Computed values

HSE03 predicts that tetragonal MgGeP2 in P-4m2 (-0.5% uniaxial strain along [100]) has a computed VBM–CBM gap of 0.83 eV. Experiment gives unstrained MgGeP2 (sphalerite, F-43m) a band gap of 2.0 eV.

GW (G0W0 from r²SCAN) gives trigonal HfTiSn2C4 in P3m1 (-3% biaxial strain in the (11-20) plane, other dimensions held) a computed VBM–CBM gap of 1.78 eV.

evGW0@r²SCAN gives monoclinic ordered Cd0.75Zn0.25Se in Cm a computed VBM–CBM gap of 1.80 eV.

DD-RSH-CAM predicts that triclinic Cd2Zn4SeS5 in P1 has a computed VBM–CBM gap of 3.25 eV.

HSE gives cubic ordered Hf0.75Ti0.25O2 in P-43m a computed VBM–CBM gap of 5.14 eV.

HSE gives orthorhombic ordered AlAs0.75Sb0.25 in Pmm2 (-0.5% biaxial strain in the (001) plane) a computed VBM–CBM gap of 1.45 eV.

HSE gives tetragonal Na2PdH4 in I4/mmm a computed VBM–CBM gap of 3.48 eV.

optB88-vdW predicts that corundum V2O3 in R-3c (-1% biaxial strain in the (11-20) plane) has a computed VBM–CBM gap of 0.00 eV. In the lab, unstrained V2O3 (C2/c) shows a band gap of 0.6 eV (at an unstated temperature).

LDA gives Ti2RhPtSi2 in P-6m2 (on the lattice of Ti2RhPtGa2) a computed VBM–CBM gap of 0.00 eV.

HSE predicts that monoclinic GaAlB2N4 in Cm (-0.8% biaxial strain in the (100) plane) has a computed VBM–CBM gap of 5.25 eV.

r²SCAN predicts that CuCd2AlSe4 in I-42m (on the lattice of CuZn2AlSe4) has a computed VBM–CBM gap of 1.47 eV.

HSE12 predicts that rhombohedral CIN in R3m (at 2 GPa) has a computed VBM–CBM gap of 5.80 eV.

vdW-DF2 gives trigonal SrSn2 in P-3m1 a computed VBM–CBM gap of 0.00 eV.

HSE predicts that monoclinic BaPbCdO2Cl2 in Cm has a computed VBM–CBM gap of 3.91 eV.

HSE gives tetragonal Mg2La2Pd in I4/mmm (-1.5% biaxial strain in the (001) plane) a computed VBM–CBM gap of 0.00 eV.

r²SCAN predicts that Sc2CuGa3 in Pmm2 has a computed VBM–CBM gap of 0.00 eV.

GW (G0W0 from HSE06) gives rhombohedral KRhTe2 in R-3m a computed VBM–CBM gap of 1.61 eV.

HSE gives orthorhombic MgPt2Ni in Cmmm (+6.75% shear strain between [010] and [100]) a computed VBM–CBM gap of 0.00 eV.

r²SCAN0 gives SrAl2Si2O8 in P-3 (on the lattice of BaAl2Si2O8) a computed VBM–CBM gap of 7.55 eV.

HSEsol predicts that L21 HfNi2Ga (on the lattice of TiNi2Ga) has a computed VBM–CBM gap of 0.00 eV.

DD-RSH-CAM predicts that beta-cristobalite SiO2 in I-42d (+4.5% biaxial strain in the (100) plane, other dimensions held) has a computed VBM–CBM gap of 10.68 eV. Experimentally, unstrained SiO2 (phase not stated) has a band gap of 9.0 eV (300 K).

LDA predicts that monoclinic SrCaSn3O8 in Cm has a computed VBM–CBM gap of 2.55 eV.

DSH gives zinc-blende GaN in F-43m (at 3 GPa) a computed VBM–CBM gap of 3.50 eV. Experimentally, GaN (F-43m) at ambient pressure has a band gap of 3.28 eV.

HSEsol gives Ca8SnGeP2 in I4/mmm a computed VBM–CBM gap of 0.00 eV.